First-principles data

According to HSE06@PBE, PbSi4C5 [I-4] has a calculated band gap of 2.8 eV.

According to PET-OMat-S+D3(BJ) (machine-learned potential), ordered W$_{0.5}$Mo$_{0.5}$Se$_2$ [P-6m2] ((0001) in-plane biaxial strain of -1.6%) has an E$_{strained}$ − E$_{unstrained}$ of 7.043 meV/atom and a mean in-plane stress (negative in compression) of -3.622 GPa.

At the WC level, ordered Sc$_{0.75}$In$_{0.25}$N [R-3m] (+0.75% [1-100] uniaxial strain) shows a calculated direct band gap of 1.617 eV.

According to PET-OMAD-S (machine-learned potential), VW$_4$N$_5$ [P-6m2] ((0001) in-plane biaxial strain of -0.75%) has an E$_{strained}$ − E$_{unstrained}$ of 1.921 meV/atom and a mean in-plane stress (negative in compression) of -4.282 GPa.

In experiments on CaCu2Si2 (I4/mmm), the volume is 16.32 Å³/atom (diffraction). At the DFT-PBEsol level, CaCu$_2$Si$_2$ [I4/mmm] shows a mean atomic volume of 16 Å^3/atom.

According to DFT (LDA), ZrWSn$_2$S$_4$ [P-6m2] ((0001) in-plane biaxial strain of +1.5%) has a DOS within ~0.2 eV of E$_F$ of 0.334 states/eV per atom.

At the DFT-r2SCAN level, NbSeS [P-6m2] shows a calculated band gap of 0.0 eV.

According to DFT (LDA), CdSO4 [F-43m] (P = 1.5 GPa) has a CBM effective mass of 0.56 m_0.

At the DFT-PBE level, TiAs [Fm-3m] ((001) in-plane biaxial strain of -4.5%) shows a lowest q = 0 optical phonon frequency ν$_{opt}$ (minus sign if imaginary) of 224.8 cm^-1.

According to DFT-PBE, In$_7$GaAsSb$_7$ [R3m] ([0001] axis strained by +2.4%, remaining dimensions unchanged) has a calculated band gap of 0.0 eV.

In the lab, SiC (3C, F-43m) shows a formation enthalpy of -62.7 kJ/mol (298 K). At the DFT-r2SCAN level, 57R-SiC (remark: doubtful: it includes the strain energy of another functional's geometry) shows an E$_{form}$ of -0.4 eV per atom.

At the SevenNet-0 (machine-learned potential) level, WTiO$_4$ [Cmmm] ((100) in-plane biaxial strain of -3%) (remark: doubtful: it relaxed to a cell whose proportions differ from the given one's by over 8%) shows an E$_{strained}$ − E$_{unstrained}$ of 30.39 meV/atom and a mean in-plane stress (negative in compression) of -14.74 GPa.

According to DFT-PBEsol, NiCuIn [P3m1] has an E$_{form}$ of -0.1 eV per atom.

According to DFT-PBE, CoCuAl2 [P4/mmm] (+3% uniaxial strain along [001]) has a DOS within ~0.2 eV of E$_F$ of 0.386 states/eV per atom, a mean Fermi velocity ⟨v$_F$⟩ of 5.358 10⁵ m/s, a spin polarization near the Fermi level of 5.85 %, a maximum site-projected spin moment of 0.461 Bohr magnetons, an E$_{strained}$ − E$_{unstrained}$ of 2.347 meV/atom and an applied uniaxial stress (σ > 0 for tension) of 2.083 GPa.

According to PET-OMAD-S (machine-learned potential), GaY$_3$N$_4$ [Pm] has a mean atomic volume of 16 Å^3/atom.

At the MS2 level, BaYSiH [P-6m2] shows a calculated band gap of 0.0 eV.